Calculated properties

formula & symmetry & case & theory & result & measured \\
\hline
CdLi₂GeS₄(0 1 0) & Pmn2₁, orthorhombic & - & r2SCAN+rVV10 & VBM depth below vacuum 6.28 eV & - \\
GaCuZr(112̄4) & P6₃/mmc, hexagonal & - & DFT-r2SCAN & surface energy γ 1.72 J/m2 & - \\
double perovskite OsLa₂NaO₆ & - & - & DFT-HSE06 & average volume per atom 13.4 Å^3/atom & volume = 13.38 Å³/atom (294 K, diffraction) \\
B3 BeSe & - & - & r2SCAN's harmonic phonons, and in part a learned potential's expansion of a structure that it relaxed and DFT didn't & ΔE_g(ZPR) with r²SCAN phonons -133 meV; zero-point plus thermal band-gap renormalisation at 300 K (r²SCAN phonons) -180 meV; rate of band-gap change with temperature around 300 K, using r2SCAN lattice dynamics -0.280 meV/K & - \\
CrBi₁₄O₂₄ & P1, triclinic & - & DFT-HSE06 & magnetic moment 0.00 μ_B/atom & - \\
CuAgS & Cmcm, orthorhombic & - & DFT-HSE06 & computed E_g (direct) 1.11 eV & CuAgS (room-temperature orthorhombic (beta), Cmc21): band gap = 1.25 eV (powder, 300 K, diffuse reflectance) \\
Au₂Ni₄Si₇(5 1 3̄) & C2/m, monoclinic & without spin polarization & DFT-r2SCAN & surface energy γ 1.48 J/m2 & - \\
TlAu₅ & P6/mmm, hexagonal & - & DFT-r2SCAN & density 15.66 g/cm3; E_compound − E_competing phases 18 meV per atom; atomization energy per atom 3.20 eV atom⁻¹; density of states at the Fermi level 0.47 per eV per atom & - \\
Sb₄Se₃SI₄ & Pm, monoclinic & - & r2SCAN+rVV10 & compression modulus 21 GPa & - \\
Ti₄SiC₂ & Cmcm, orthorhombic & - & DFT-r2SCAN & computed band gap E_g 0.00 eV & - \\
VMg₄O₅ & I4/m, tetragonal & - & r2SCAN+DMFT at 600 K & DMFT magnetic-ion character of the band-edge states (lesser of the two edge values, 0 if there is no gap or a broad band defines it) 0.00 % & - \\
Cd3SiO5 & P4/nmm & - & DFT-r2SCAN & magnetic moment 0.00 μ_B/atom & - \\